Within r²SCAN, Ca8Sb5Te [I-4, tetragonal] is found to have a lattice constant a of 9.471 Å and a c-axis length of 9.488 Å. Rb2NaInI4 [P2/m, monoclinic] was studied in HSE06, where its lattice constant a equals 8.716 Å, its b-axis lattice constant equals 5.023 Å and its c-axis length equals 8.753 Å. Within r²SCAN, Fe2PtPdNi2 [P4/mmm, tetragonal] is found to have a lattice constant a of 2.662 Å, a c-axis length of 10.78 Å, a crystallographic density D_x of 11.53 g/cm3, a mean nearest-neighbor separation of 2.546 Å and a shortest interatomic contact of 2.493 Å. P substituting for Sb in BaAuSbSe3 [P21/m] (1 in 4) was studied in r²SCAN, where its lattice constant a equals 8.508 Å, its b-axis lattice constant equals 4.102 Å, its c-axis length equals 10.15 Å, its average distance from the impurity site to the 5 nearest atoms equals 2.719 Å and its relative change in volume per atom equals -0.577 %. A ruthenium atom occupying a niobium lattice site in AuNbS3 [P2_1/m, monoclinic] (substitution level 1/6) was studied in r²SCAN+D3(BJ), where its lattice constant a equals 7.431 Å, its b-axis lattice constant equals 3.211 Å, its c-axis length equals 9.081 Å, its average distance from the impurity site to the 7 nearest atoms equals 2.436 Å and its relative change in volume per atom equals -1.846 %. Within r²SCAN, a 2D sheet of ordered MoS0.5SeTe0.5 is found to have a lattice constant a of 3.342 Å, a b-axis lattice constant of 5.763 Å and a vertical height h between the lowest and highest atoms of 3.580 Å. Within r²SCAN, a manganese atom occupying a copper lattice site (next to 4 Co and 8 Cu) in Co3AgCu3 [I4mm, tetragonal] (substitution level 1/15) is found to have a lattice constant a of 2.607 Å, a c-axis length of 25.03 Å, an average distance from the impurity site to the 12 nearest atoms of 2.581 Å and a relative change in volume per atom of 0.506 %. Within r²SCAN, Ca3Pd2Ga3Ge [P31m, trigonal] is found to have a lattice constant a of 7.323 Å and a c-axis length of 3.963 Å. Within r²SCAN, Hf substituting for Nb in Ba3FeNb2O9 [P-3m1] (1 in 6) is found to have a lattice constant a of 5.789 Å, a c-axis length of 7.106 Å, an average distance from the impurity site to the 6 nearest atoms of 2.087 Å and a relative change in volume per atom of 0.461 %. A hafnium atom occupying a tantalum lattice site in ordered Ta0.5Nb0.5Mo [P4/mmm, tetragonal] (substitution level 1/8) was studied in r²SCAN, where its lattice constant a equals 3.222 Å, its c-axis length equals 6.446 Å, its average distance from the impurity site to the 8 nearest atoms equals 2.822 Å and its relative change in volume per atom equals 0.436 %. Within r²SCAN, a sodium atom occupying a copper lattice site in Cu2GeS3 [Imm2, orthorhombic] (10% Na doping) is found to have a lattice constant a of 3.769 Å, a b-axis lattice constant of 11.21 Å, a c-axis length of 5.348 Å, an average distance from the impurity site to the 4 nearest atoms of 2.583 Å and a relative change in volume per atom of 2.901 %. A selenium atom occupying a bromine lattice site (site 1 of 2) in Tl2ReBr6 [C2/m, monoclinic] (substitution level 1/24) was studied in r²SCAN+rVV10 (remark: not the ground state), where its lattice constant a equals 12.41 Å, its b-axis lattice constant equals 7.212 Å, its c-axis length equals 6.055 Å, its mean separation between the doped site and its nearest neighbour (NN) equals 2.295 Å and its relative change in volume per atom equals -0.930 %. Within r²SCAN, a thallium atom occupying a gallium lattice site in MAX-phase Ti2GaC (substitution level 1/8) is found to have a lattice constant a of 3.079 Å, a c-axis length of 13.47 Å, an average distance from the impurity site to the 12 nearest atoms of 2.990 Å and a relative change in volume per atom of 1.573 %. A selenium atom occupying a tellurium lattice site in MgTe2 [Pnnm, orthorhombic] (substitution level 1/32) was studied in r²SCAN, where its lattice constant a equals 5.789 Å, its b-axis lattice constant equals 7.091 Å, its c-axis length equals 4.428 Å, its average distance from the impurity site to the 4 nearest atoms equals 2.753 Å and its relative change in volume per atom equals -0.823 %. A phosphorus atom occupying a germanium lattice site (next to 4 Sn) in ordered Si0.5Ge0.2Sn0.3 [Imm2, orthorhombic] (substitution level 1/6) was studied in r²SCAN, where its lattice constant a equals 4.118 Å, its b-axis lattice constant equals 4.111 Å, its c-axis length equals 29.07 Å, its average distance from the impurity site to the 4 nearest atoms equals 2.591 Å and its relative change in volume per atom equals -0.559 %. An indium atom occupying a lead lattice site (site 3 of 3) in Pb3CdS2Te2 [Pm, monoclinic] (8.33% In doping) was studied in r²SCAN, where its lattice constant a equals 7.493 Å, its b-axis lattice constant equals 4.399 Å, its c-axis length equals 7.582 Å, its average distance from the impurity site to the 6 nearest atoms equals 3.169 Å and its relative change in volume per atom equals 0.489 %. When GeO2 (P41212) is measured, a = 4.99, c = 7.06 Å (α-cristobalite type). cristobalite-type GeO2 [P4_12_12, tetragonal] was studied in HSE06, where its lattice constant a equals 5.091 Å and its c-axis length equals 7.227 Å. Ti3In [Pm-3m, cubic] was studied in r²SCAN, where its lattice constant a equals 4.154 Å, its crystallographic density D_x equals 5.988 g/cm3, its mean nearest-neighbor separation equals 2.937 Å and its shortest interatomic contact equals 2.937 Å. Within r²SCAN, Mo2Ru3Co3 [P-6m2, hexagonal] is found to have a lattice constant a of 5.306 Å and a c-axis length of 4.176 Å. Within r²SCAN, ordered Ta0.25Nb0.75As0.5P0.5 [P1, triclinic] is found to have a lattice constant a of 3.380 Å, a b-axis lattice constant of 6.271 Å and a c-axis length of 6.814 Å. Within r²SCAN, a bismuth atom occupying a tin lattice site in ordered CdSnP1.5Sb0.5 [C2, monoclinic] (substitution level 1/8) is found to have a lattice constant a of 13.43 Å, a b-axis lattice constant of 6.090 Å, a c-axis length of 6.136 Å, an average distance from the impurity site to the 4 nearest atoms of 2.765 Å and a relative change in volume per atom of 1.357 %. Within r²SCAN, In6GaN7 [Imm2, orthorhombic] is found to have a lattice constant a of 3.477 Å, a b-axis lattice constant of 24.45 Å and a c-axis length of 4.923 Å. A gallium atom occupying an aluminum lattice site in Zr3Ta2AlC2 [P3m1, trigonal] (substitution level 1/4) was studied in r²SCAN, where its lattice constant a equals 3.197 Å, its c-axis length equals 14.97 Å, its average distance from the impurity site to the 12 nearest atoms equals 3.064 Å and its relative change in volume per atom equals -0.132 %. Within PBEsol, a cobalt atom occupying an aluminum lattice site in D03 Fe3Al (substitution level 1/8) is found to have a lattice constant a of 5.654 Å, an average distance from the impurity site to the 8 nearest atoms of 2.392 Å and a relative change in volume per atom of -0.235 %. Within r²SCAN, TiIrGa5 [P4/mmm] is found to have a lattice constant a of 4.168 Å and a c-axis length of 6.508 Å. Ti substituting for Ir in IrO2 [P42/mnm] (1 in 8) was studied in r²SCAN, where its lattice constant a equals 4.507 Å, its c-axis length equals 3.134 Å, its average distance from the impurity site to the 6 nearest atoms equals 1.958 Å and its relative change in volume per atom equals 0.011 %. Within HSE06, Pb2SnSSe2 [Imm2, orthorhombic] is found to have a lattice constant a of 4.270 Å, a b-axis lattice constant of 6.051 Å, a c-axis length of 12.93 Å, a crystallographic density D_x of 7.188 g/cm3, a mean nearest-neighbor separation of 2.929 Å and a shortest interatomic contact of 2.899 Å. Ca3Sn [P6_3/mmc, hexagonal] was studied in r²SCAN, where its lattice constant a equals 7.164 Å and its c-axis length equals 5.607 Å. Experiment gives NiMoO4 (C2/m) a = 9.566, b = 8.734, c = 7.649 Å (single crystal, 298 K, X-ray diffraction, on the paper's own axes). Within r²SCAN, alpha-NiMoO4 [C2/m] is found to have a lattice constant a of 9.559 Å, a b-axis lattice constant of 8.748 Å, a c-axis length of 7.626 Å and a ∠(a, c) of the conventional cell of 114.0 °. Within PBEsol, a lanthanum atom occupying a barium lattice site (site 2 of 4) in Ba7Al13 [P-3m1, trigonal] (substitution level 1/14) is found to have a lattice constant a of 5.933 Å, a c-axis length of 16.92 Å, an average distance from the impurity site to the 16 nearest atoms of 3.470 Å and a relative change in volume per atom of -1.075 %. Within PBEsol, an iron atom occupying a chromium lattice site in β-Cr2N (16.7% Fe doping) is found to have a lattice constant a of 4.698 Å, a c-axis length of 4.375 Å, an average distance from the impurity site to the 3 nearest atoms of 1.916 Å and a relative change in volume per atom of -0.668 %. A (100) thin film of Fr2SnI4 (around 9 Å in thickness, indices relative to the ordered structure's axes) was studied in PBEsol, where its lattice constant a equals 6.139 Å, its b-axis lattice constant equals 19.16 Å, its mean nearest-neighbor separation equals 3.284 Å and its vertical height h between the lowest and highest atoms equals 6.308 Å.